Computed values

Within r2SCAN+U, LiNbO3-type LiUO3 is found to have a volume per atom of 12.8 Å^3/atom.
TlFe3Te3 (space group #11) was studied in r²SCAN, where its volume per atom equals 24.4 Å^3/atom. Experimentally, TlFe3Te3 (P63/m) has a volume of 22.84 Å³/atom (diffraction).
Li2BeGeO4 (space group #31) was studied in r²SCAN, where its volume per atom equals 9.2 Å^3/atom.
Within r2SCAN+rVV10, Na3LuF6 (space group #6) is found to have a volume per atom of 13.4 Å^3/atom.
Rb2SiF6 (space group Fm-3m) was studied in r2SCAN+rVV10, where its volume per atom equals 15.9 Å^3/atom.
Tl3OBr (space group #62) was studied in r²SCAN, where its volume per atom equals 28.2 Å^3/atom.
Within r²SCAN, KIn2 (space group #74) is found to have a volume per atom of 31.9 Å^3/atom.
Within r²SCAN, Cs4MgI3Br3 (space group #161) is found to have a volume per atom of 46.4 Å^3/atom.
ordered Na0.5Li0.5B6C (space group #6) was studied in r²SCAN, where its volume per atom equals 7.7 Å^3/atom.
Th4In3 (space group #220) was studied in r²SCAN, where its volume per atom equals 31.3 Å^3/atom.
Within GGA-PBEsol, Ti2Hg2C (space group P-3m1) is found to have a volume per atom of 15.7 Å^3/atom.
Within r²SCAN, CaC (calcium monocarbide) (space group #12) is found to have a volume per atom of 22.5 Å^3/atom.
MgGa2As2S4 (space group R-3m) was studied in optB86b-vdW, where its volume per atom equals 21.6 Å^3/atom.
Within r2SCAN+rVV10, Li2CdTeI2 (space group Imm2) is found to have a volume per atom of 33.3 Å^3/atom.
YTh2TaO8 (space group #13) was studied in HSE, where its volume per atom equals 13.7 Å^3/atom.
NaPt2Al (space group I4/mmm) was studied in r²SCAN, where its volume per atom equals 14.9 Å^3/atom.
Within r²SCAN, LaNiO3 (space group R-3c) is found to have a volume per atom of 11.3 Å^3/atom. Experiment gives it a volume of 11.30 Å³/atom (diffraction).
ThSnB (space group #194) was studied in GGA-PBE, where its volume per atom equals 20.7 Å^3/atom.
tetragonal thorium diarsenide was studied in r²SCAN, where its volume per atom equals 24.2 Å^3/atom. When it is measured, the volume is 23.86 Å³/atom (diffraction).
CaLaAlO4 (space group I4mm) was studied in r²SCAN, where its volume per atom equals 12.1 Å^3/atom.
MoO3 (molybdic anhydride) (space group #173) was studied in r²SCAN, where its volume per atom equals 15.0 Å^3/atom. As measured, MoO3 (Pnma) has a volume of 12.69 Å³/atom (diffraction).
CuZnP (space group #186) was studied in r²SCAN, where its volume per atom equals 15.9 Å^3/atom.
Na4Bi2Te (space group #123) was studied in optB86b-vdW, where its volume per atom equals 29.8 Å^3/atom.
Within r²SCAN, Sr2ZnMoO6 (space group I4/m) is found to have a volume per atom of 12.4 Å^3/atom. Experimentally, it has a volume of 12.46 Å³/atom (diffraction).
Within r2SCAN+rVV10, ordered Ba0.5Sr0.5ThN2 (space group #187) is found to have a volume per atom of 18.8 Å^3/atom.
Within r²SCAN, ThCd3 (space group Pm-3m) is found to have a volume per atom of 25.7 Å^3/atom.
Within r2SCAN+rVV10, γ′-divanadium pentoxide is found to have a volume per atom of 13.1 Å^3/atom. In the lab, V2O5 (Pmmn) shows a volume of 12.65 Å³/atom (diffraction).
Within r²SCAN, LiNbB4 (space group Pmmm) is found to have a volume per atom of 8.8 Å^3/atom.
In2(BF4)F (space group #12) was studied in r²SCAN, where its volume per atom equals 16.5 Å^3/atom.
Within r²SCAN, CaVO3Cl (space group #62) is found to have a volume per atom of 17.5 Å^3/atom.
Within r²SCAN, OsPS (space group #14) is found to have a volume per atom of 15.2 Å^3/atom.
SrSn3S4 (space group #160) was studied in r2SCAN+rVV10, where its volume per atom equals 26.5 Å^3/atom.